Simulation summary

Compound & Space group & Case & Theory & Result & experiment \\
\hline
rhombohedral ordered Mg$_{0.5}$Zn$_{0.5}$Se & #160 & (11$\bar{2}$0) surface, 8.3 Å film & HSE06@PBE & calculated band-gap energy 3.13 eV & - \\
trigonal In$_{4}$Te$_{2}$SeS & #156 & - & HSE06@PBE & calculated largest gap near E$_{F}$ 0.474 eV; calculated E$_{gap}$ (HOMO-LUMO) 0.474 eV & - \\
M'-type YTaO$_{4}$ & - & neutral interstitial Ta, 24-atom cell & PBEsol & largest displacement of a host atom 0.264 Å & - \\
A-type Sc$_{2}$O$_{3}$ & - & (0001) surface, 11.1 Å film & SevenNet-0 (machine-learned potential) & surface energy γ 0.39 J/m² & - \\
monoclinic Ga$_{6}$N$_{5}$P & #8 & - & mBJ & calculated largest gap near E$_{F}$ 0.737 eV; calculated E$_{gap}$ (HOMO-LUMO) 0.737 eV & - \\
trigonal ordered CdSe$_{0.5}$Te$_{0.5}$ & #156 & (11$\bar{2}$0) surface, 6.6 Å film & LDA & ionisation energy 5.77 eV & - \\
cubic Zr$_{4}$CuAuSe$_{8}$ & #216 & - & GFN1-xTB (tight binding) & near-Fermi-level density of states (DOS, window half-width ≈ 0.4 eV) 0.869 states/eV per atom; modulus of rigidity (Hill average) 18.16 GPa; Hill-averaged Young's modulus 50.27 GPa; highest phonon frequency at q = 0 for the cell used in the calculation 260.0 cm-1; E$_{mix}$ (ref. Zr$_{2}$CuSe$_{4}$ and Zr$_{2}$AuSe$_{4}$, both Fd$\bar{3}$m) -1.363 meV per atom & - \\
Al$_2$GaInP$_4$ & R3m & - & HSE06+D3(BJ) & calculated band-gap energy 1.95 eV & - \\
Hf$_{2}$SnS$_{6}$ & - & neutral S monovacancy (next to 3 Hf) in a sheet, 27-atom cell & LAK & workfunction 5.05 eV & - \\
orthorhombic TaNbW$_{2}$Se$_{8}$ & #25 & - & PBE+D3(BJ) & enthalpy of formation -0.69 eV per atom & - \\
monoclinic ordered Ta$_{0.5}$Nb$_{0.5}$Ru$_{3}$ & #12 & neutral Ta monovacancy, 32-atom cell & PW91 & near-Fermi-level density of states (DOS, window half-width ≈ 0.4 eV) 1.146 states/eV per atom & - \\
cubic Mo$_{6}$PtAl & #200 & neutral Pt monovacancy, 32-atom cell, from the pure elements & PBE & E$_{f}$ 4.17 eV & - \\
Sc2InN3 & P-3m1 & (10-10) surface, 5.6 Å film & PBE & mean nearest-neighbour distance 2.041 Å; film thickness t from the outermost nuclear positions 4.506 Å; minimum distance between any two atoms 2.015 Å & - \\
ferroelectric NaNO$_{2}$ & - & - & HSE06 & calculated band-gap energy 4.44 eV & optical gap = 3.22 eV (77 K, optical absorption onset) \\
Na3As-type Na$_{3}$P & - & (0001) surface, 17.7 Å film & HSE03 & CBM depth below vacuum 2.06 eV & - \\
trigonal HfSiC$_{2}$ & #156 & - & LDA & calculated largest gap near E$_{F}$ 1.209 eV; calculated E$_{gap}$ (HOMO-LUMO) 1.209 eV & - \\